DFT results

r2SCAN+rVV10 run on Ba4Te3Se [Pmmm, No. 47] finished: bulk over shear modulus = 1.73, longitudinal sound speed = 3.45 km/s, transverse sound speed = 1.97 km/s, mean sound speed = 2.19 km/s, Debye temperature = 188 K, minimum lattice thermal conductivity = 0.34 W/(m K)
r²SCAN run on Sc4GeSbTe2 [P2/m, No. 10] (remark: metallic, and in good metals electrons carry most of the heat) finished: bulk over shear modulus = 1.58, longitudinal sound speed = 4.92 km/s, transverse sound speed = 2.88 km/s, mean sound speed = 3.19 km/s, Debye temperature = 327 K, minimum lattice thermal conductivity = 0.70 W/(m K)
r²SCAN run on Mg2Zr2Pd3 [R3m, No. 160] (remark: metallic, and in good metals electrons carry most of the heat) finished: bulk over shear modulus = 2.50, longitudinal sound speed = 4.95 km/s, transverse sound speed = 2.53 km/s, mean sound speed = 2.83 km/s, Debye temperature = 316 K, minimum lattice thermal conductivity = 0.78 W/(m K)
r²SCAN run on ScRhAl [Pnma] (remark: metallic, and in good metals electrons carry most of the heat) finished: bulk over shear modulus = 3.35, longitudinal sound speed = 5.63 km/s, transverse sound speed = 2.60 km/s, mean sound speed = 2.93 km/s, Debye temperature = 340 K, minimum lattice thermal conductivity = 0.91 W/(m K)
r²SCAN run on GdCu3(OH)6Cl3 [P-3m1, No. 164] finished: bulk over shear modulus = 2.31, longitudinal sound speed = 4.98 km/s, transverse sound speed = 2.61 km/s, mean sound speed = 2.92 km/s, Debye temperature = 381 K, minimum lattice thermal conductivity = 1.1 W/(m K)
r²SCAN run on SrFe2Al9 [P6/mmm, No. 191] (remark: metallic, and in good metals electrons carry most of the heat) finished: bulk over shear modulus = 1.57, longitudinal sound speed = 6.59 km/s, transverse sound speed = 3.87 km/s, mean sound speed = 4.29 km/s, Debye temperature = 490 K, minimum lattice thermal conductivity = 1.2 W/(m K)
r²SCAN run on HfPd4Au4 [I4/mmm] (remark: metallic, and in good metals electrons carry most of the heat) finished: bulk over shear modulus = 3.21, longitudinal sound speed = 3.92 km/s, transverse sound speed = 1.84 km/s, mean sound speed = 2.07 km/s, Debye temperature = 242 K, minimum lattice thermal conductivity = 0.65 W/(m K)
r2SCAN+rVV10 run on triclinic IrTe2 [P-1, No. 2] (remark: metallic, and in good metals electrons carry most of the heat) finished: bulk over shear modulus = 1.79, longitudinal sound speed = 3.26 km/s, transverse sound speed = 1.85 km/s, mean sound speed = 2.05 km/s, Debye temperature = 211 K, minimum lattice thermal conductivity = 0.46 W/(m K) [experiment: IrTe2 (C2/m): Debye temperature = 240 K (polycrystal, calorimetric, low-temperature specific heat)]
r2SCAN+U run on MnAlIrO6 [P-31c, No. 163] (remark: metallic, and in good metals electrons carry most of the heat) finished: bulk over shear modulus = 1.55, longitudinal sound speed = 6.52 km/s, transverse sound speed = 3.84 km/s, mean sound speed = 4.26 km/s, Debye temperature = 597 K, minimum lattice thermal conductivity = 1.8 W/(m K)
r2SCAN+U run on NiTiAsO6 [P-31c, No. 163] finished: bulk over shear modulus = 2.01, longitudinal sound speed = 7.32 km/s, transverse sound speed = 4.00 km/s, mean sound speed = 4.46 km/s, Debye temperature = 615 K, minimum lattice thermal conductivity = 1.8 W/(m K)
r²SCAN run on SrMg16Al12 [I-43m, No. 217] (remark: metallic, and in good metals electrons carry most of the heat) finished: bulk over shear modulus = 2.00, longitudinal sound speed = 6.25 km/s, transverse sound speed = 3.42 km/s, mean sound speed = 3.82 km/s, Debye temperature = 417 K, minimum lattice thermal conductivity = 0.98 W/(m K)
r²SCAN run on CaIrZn11 [C2/m] (remark: metallic, and in good metals electrons carry most of the heat) finished: bulk over shear modulus = 2.28, longitudinal sound speed = 4.36 km/s, transverse sound speed = 2.30 km/s, mean sound speed = 2.57 km/s, Debye temperature = 307 K, minimum lattice thermal conductivity = 0.80 W/(m K)
r²SCAN run on Cu6ZnAl5 [Immm, No. 71] (remark: metallic, and in good metals electrons carry most of the heat) finished: bulk over shear modulus = 4.00, longitudinal sound speed = 5.36 km/s, transverse sound speed = 2.32 km/s, mean sound speed = 2.62 km/s, Debye temperature = 334 K, minimum lattice thermal conductivity = 1.0 W/(m K)
r²SCAN run on BiGa2IrO8 [Cmmm, No. 65] finished: bulk over shear modulus = 2.13, longitudinal sound speed = 6.27 km/s, transverse sound speed = 3.37 km/s, mean sound speed = 3.76 km/s, Debye temperature = 502 K, minimum lattice thermal conductivity = 1.5 W/(m K)
r2SCAN+rVV10 run on C24H16Cl2CuN2O4 [P-1] finished: bulk over shear modulus = 2.45, longitudinal sound speed = 4.07 km/s, transverse sound speed = 2.09 km/s, mean sound speed = 2.35 km/s, Debye temperature = 318 K, minimum lattice thermal conductivity = 0.95 W/(m K)
r²SCAN run on Ca2ZnHfS5 [Cmc21, No. 36] finished: bulk over shear modulus = 1.55, longitudinal sound speed = 4.55 km/s, transverse sound speed = 2.68 km/s, mean sound speed = 2.97 km/s, Debye temperature = 318 K, minimum lattice thermal conductivity = 0.71 W/(m K)